DFT results

LDA run on ordered Zr0.5Ti0.5O2 (I-4m2, tetragonal) finished: mean atomic volume = 12.5 Å³/atom
PET-MAD-S 1.6 (machine-learned potential) run on Sr-Zr-Bi compound SrZrBi2 (R-3m, rhombohedral) finished: mean atomic volume = 32.2 Å³/atom
PBEsol run on Hg3PAs (P-6m2) finished: mean atomic volume = 25.6 Å³/atom
SevenNet-l3i5 (machine-learned potential) run on GaYBN3 (P3m1) finished: mean atomic volume = 11.9 Å³/atom
PBEsol run on cuprite-type gold(I) oxide finished: mean atomic volume = 17.2 Å³/atom
r2SCAN run on α-cristobalite-like carbon dioxide, -2.4% biaxial strain in the (001) plane finished: mean atomic volume = 7.3 Å³/atom; vs experiment: unstrained CO2 (Pa-3): volume = 14.82 Å³/atom (150 K, diffraction)
PBE+D3 run on ordered In0.5Ga0.5S (P-3m1, trigonal), -0.75% biaxial strain in the (0001) plane finished: mean atomic volume = 24.2 Å³/atom
PBEsol run on Th-Cu compound Th2Cu (I4/mcm, tetragonal) finished: mean atomic volume = 24.4 Å³/atom; vs experiment: volume = 26.00 Å³/atom (diffraction)